Computed values

DFT (PBEsol) run on (010) TiTa2NbO8 surface (Imm2), 3.4-Å-thick slab (remark: doubtful) finished: largest atomic spin magnetic moment = 0.731 μB
DFT (PBEsol) run on Pb2Sn4Se3Te3 (P2/m) finished: enthalpy of formation = -0.39 eV atom⁻¹
DFT (PBEsol) run on SnSi2Ge3 (P3m1) finished: lattice constant a = 4.065 Å, lattice parameter c = 9.958 Å, ρ = 4.578 g/cm³, mean nearest-neighbour (NN) spacing = 2.439 Å, closest contact distance among atoms other than hydrogen = 2.342 Å
PET-OMat-S (machine-learned potential) run on TiVSi4 (Amm2) finished: Voigt–Reuss–Hill shear modulus = 83.74 GPa, Young's modulus (Voigt–Reuss–Hill average) = 209.9 GPa
HSE06@PBE run on Mg4SnSiO8 (F-43m) finished: calculated band-gap energy = 4.98 eV
HSE06 hybrid DFT run on YScAlN3 (P3m1), neutral Y-on-Sc antisite, 24-atom cell finished: calculated widest gap in the density of states around E_F = 1.362 eV, calculated ε(lowest unoccupied) − ε(highest occupied) = 1.362 eV
PBE0@PBE run on (11-20) CaGaGeH surface (P3m1), 10.4-Å-thick slab finished: ionization potential (IP) = 4.60 eV
DFT (PBEsol) run on Hf2ZrSe6, Ta substituting for Hf in a sheet, 16.7% Ta finished: thickness excluding van der Waals radii = 3.220 Å, mean dopant–neighbour distance over the 6 closest atoms = 2.599 Å, relative change in area per atom = -1.752 %
DFT (PBEsol) run on ScGaN2 (R-3m), Ti_Sc defect, 1/7 substitution (remark: doubtful) finished: total magnetization of the cell = 0.333 μB, largest atomic spin magnetic moment = 0.129 μB
r2SCAN meta-GGA run on ZrTiO4 (I41/amd) (remark: doubtful: it includes the strain energy of another functional's geometry) finished: enthalpy of formation = -3.47 eV atom⁻¹ [measured: ZrTiO4 (orthorhombic alpha-PbO2 type, disordered, Pbcn): formation enthalpy = -2015 kJ/mol, or -3.481 eV/atom (powder, 298 K, oxide-melt solution calorimetry with tabulated oxide enthalpies)]
MACE-MPA-0 (machine-learned potential) run on SnSiGeO6 (P1), neutral O vacancy (site 5 of 6), 27-atom cell, from the pure elements finished: E_form = 3.37 eV
revPBE run on GaAl2Bi3 (Imm2) finished: calculated band-gap energy = 0.00 eV
PET-OMat-S+D3(BJ) (machine-learned potential) run on CdAsP (I212121) finished: enthalpy of formation = -0.01 eV atom⁻¹
PET-OMat-S (machine-learned potential) run on MgCd2ZnCo2O6 (Cm) finished: bulk modulus B = 110 GPa
GW (G0W0@PBE) run on GaAlN2 (Pmn21) finished: calculated band-gap energy = 4.12 eV
r2SCAN meta-GGA run on (110) SnSi3 surface (C2/m), hydrogen-terminated film, 7.7 Å thick finished: surface energy referenced to the bulk and molecular H2 = 0.264 J/m^2
BLYP+D3(BJ) run on InGaSe2 (R3m), sheet, 2 layers (remark: doubtful) finished: EA = 4.56 eV
PW91 run on zinc-blende AlP (F-43m), (110) surface, 9.7 Å film finished: EA = 4.76 eV
PET-OMat-S (machine-learned potential) run on Si3Ge2C3 (Cmm2) finished: cell volume per atom = 13.5 Å³/atom
DFT-LDA run on (101) Y2BiO2 surface (I4/mmm), 11.1-Å-thick slab (remark: doubtful: it includes the strain energy of another functional's geometry) finished: surface energy γ = 1.14 J/m^2
r2SCAN meta-GGA run on melilite-type Ba2ZnGe2O7, Al_Ge defect, 1/4 substitution finished: lattice constant a = 8.394 Å, lattice parameter c = 5.519 Å, mean dopant–neighbour distance over the 4 closest atoms = 1.757 Å, volumetric strain based on volume per atom = -0.451 %
DFT (PBEsol) run on AuInO2 (R-3m), neutral Au-on-In antisite, 28-atom cell finished: DOS within ~0.4 eV of E_F = 0.283 states/eV per atom
r2SCAN meta-GGA run on (010) K4HfCS6 surface (Imm2), 11.3-Å-thick slab finished: mean nearest-neighbour (NN) spacing = 2.379 Å, geometric slab thickness excluding atomic radii = 10.07 Å, min. internuclear distance = 1.726 Å
PBE+D3(BJ) run on Sn3GeO8 (C2/m), V_Sn⁰ defect (site 2 of 2), periodic cell with 36 atoms finished: total magnetization of the cell = 3.96 μB, largest atomic spin magnetic moment = 0.475 μB
r2SCAN meta-GGA run on bcc Fe (Im-3m), (001) surface, 7.1 Å film finished: DOS within ~0.2 eV of E_F = 0.683 states/eV per atom, spin polarization ratio near the Fermi energy = -52.13 %, largest atomic spin magnetic moment = 3.177 μB
DFT (PBEsol) run on (111) CaF2-type NiSi2 surface, 12.4-Å-thick slab finished: work function Φ = 4.61 eV [measured: NiSi2 (Fm-3m): work function = 5.03 eV]
rev-vdW-DF2 run on PtTe (R-3m), P_Te defect, biaxial ε_∥ = +1% on (0001), 12.5% P finished: DOS within ~0.4 eV of E_F = 0.461 states/eV per atom
DFT (PBEsol) run on Ru, (001) film, about 10 Å thick, with Mo for the outermost Ru finished: DOS within ~0.2 eV of E_F = 1.210 states/eV per atom
DFT (PBEsol) run on (110) cubic BP surface, 14.4-Å-thick slab finished: mean nearest-neighbour (NN) spacing = 1.935 Å, geometric slab thickness excluding atomic radii = 13.06 Å, min. internuclear distance = 1.889 Å
MACE-MPA-0 (machine-learned potential) run on Pb4SnS2Te3 (R-3m) finished: Voigt–Reuss–Hill shear modulus = 21.21 GPa, Young's modulus (Voigt–Reuss–Hill average) = 54.39 GPa, elastic stiffness coefficient c11 = 70.05 GPa, elastic stiffness coefficient c12 = 24.99 GPa, elastic stiffness coefficient c13 = 32.77 GPa, elastic stiffness coefficient c33 = 54.35 GPa
DFT (PBE) run on SrTe, (110)-oriented film, t ≈ 9 Å, outermost Sr atoms replaced with Zn finished: ionization potential (IP) = 5.67 eV
PBE+D3(BJ) run on Pt4SSe3Te4 (P3m1), Se_i⁰ defect, 36-atom supercell, referenced to the pure elements finished: E_form = 2.34 eV